Simulation summary

zinc-blende GaSb, under 1 GPa / PBEsol on HSE06 bands+SOC / orientation-averaged electron mobility at room temperature 7347 cm²/(V s) / direction-averaged hole drift mobility at room temperature 1008 cm²/(V s); vs experiment: GaSb (cubic, F-43m) at ambient pressure: hole mobility = 1400 cm²/(V s) (300 K); GaSb (zinc blende, F-43m) at ambient pressure: electron mobility = 0.5 m²/(V s), or 5000 cm²/(V s) (298 K)
ordered BeSe$_{0.75}$S$_{0.25}$ (space group P-43m, cubic) / PBEsol+D3(BJ) (remark: doubtful: it includes the strain energy of another functional's geometry) / mixing energy relative to BeSe and BeS in the F-43m structure 8.975 meV/atom
ordered In$_{0.5}$Ga$_{0.5}$P (space group P3m1, trigonal) / PET-OMAD-S (machine-learned potential) / volume 22.8 A^3/atom
Hf$_2$TiC$_2$N (space group P3m1, trigonal) / r2SCAN / lowest optical phonon frequency at Γ (imaginary shown as negative) 113.0 cm^-1
TiCl2 (space group Fm-3m) / HSE06+D3(BJ) / calculated energy band gap 3.20 eV
HfRuN (space group P3m1, trigonal) / r2SCAN / elastic modulus C$_{13}$ 149.5 GPa / elastic modulus C$_{33}$ 377.0 GPa / elastic modulus C$_{44}$ 51.10 GPa / isotropically averaged Drude plasma energy 4.471 eV / in-plane Drude plasma frequency 3.819 eV / free-carrier plasma energy in the c direction 5.551 eV
α-Hf / PBE / lowest optical phonon frequency at Γ (imaginary shown as negative) 82.47 cm^-1
hexagonal GaN, under 12 GPa / PBEsol on HSE06 bands+SOC / orientation-averaged electron mobility at room temperature 1285 cm²/(V s) / 300 K electron mobility parallel to the basal plane 1378 cm²/(V s) / electron mobility parallel to c at room temperature 1098 cm²/(V s) / direction-averaged hole drift mobility at room temperature 62.29 cm²/(V s) / hole mobility within the (001) plane at room temperature 70.30 cm²/(V s) / μ$_h$ (∥ c, 300 K) 46.27 cm²/(V s); vs experiment: GaN (P63mc) at ambient pressure: hole mobility = 10 cm²/(V s); GaN (hexagonal, P63mc) at ambient pressure: electron mobility = 0.12 m²/(V s) (300 K); GaN (wurtzite, P63mc) at ambient pressure: hole mobility = 30 cm²/(V s) (300 K)
B3 AlSb / PBEsol / compression modulus 54 GPa; vs experiment: bulk modulus = 58.2 GPa (zincblende)
cubic Laves phase YNi$_2$ / PBEsol / volume 14.7 A^3/atom; vs experiment: volume = 15.36 Å³/atom (diffraction)
perovskite KZnF$_3$, under 6 GPa / PBEsol / VRH Poisson's ratio 0.323 / longitudinal acoustic velocity (polycrystalline average) 6.237 km s⁻¹ / transverse wave speed c$_T$ in a polycrystalline solid 3.187 km s⁻¹ / Debye temperature from elastic wave velocities 457.5 K; vs experiment: KZnF3 (cubic perovskite, Pm-3m) at ambient pressure: Poisson's ratio = 0.289 (295 K, Hill average of measured single-crystal elastic constants, ultrasonic pulse); KZnF3 (perovskite, Pm-3m) at ambient pressure: longitudinal speed of sound = 5.733 km/s (295 K, Hill average of measured single-crystal constants, ultrasonic pulse), transverse speed of sound = 3.121 km/s (295 K, Hill average of measured single-crystal constants, ultrasonic pulse), Debye temperature = 437.3 K (295 K, from elastic constants, Hill average of measured single-crystal constants, ultrasonic pulse)
zinc-blende ZnO, (001)-plane biaxial strain: +1.5% / PET-OMat-S (machine-learned potential) / total energy per atom referenced to zero strain 1.892 meV/atom / average in-plane stress (tensile positive) 1.601 GPa
sphalerite-type CdSe, uniaxial ε_[001] = -2.4%, ε$_⊥$ = 0 / PW91 / conduction-band effective mass 0.05 mₑ; vs experiment: CdSe (F-43m): electron mass = 0.119 m_e (film, doped, 10.5 nm, 4.2 K, cyclotron resonance)
half-Heusler LiZnN / PET-OMAD-S (machine-learned potential) / formation energy from the elements -0.36 eV/atom; vs experiment: formation enthalpy = -137 kJ/mol (powder, high-temperature oxide melt drop solution calorimetry)
NbW$_3$ (space group Fm-3m, cubic) / PBE / longitudinal acoustic velocity (polycrystalline average) 5.169 km s⁻¹ / transverse wave speed c$_T$ in a polycrystalline solid 2.749 km s⁻¹ / Debye temperature from elastic wave velocities 359.3 K
dolomite (CaMgC$_2$O$_6$), under 8 GPa / PBEsol / compression modulus 133 GPa; vs experiment: CaMgC2O6 (dolomite, ordered, R-3): bulk modulus = 90.7 GPa (powder, 298 K, high-pressure synchrotron X-ray diffraction)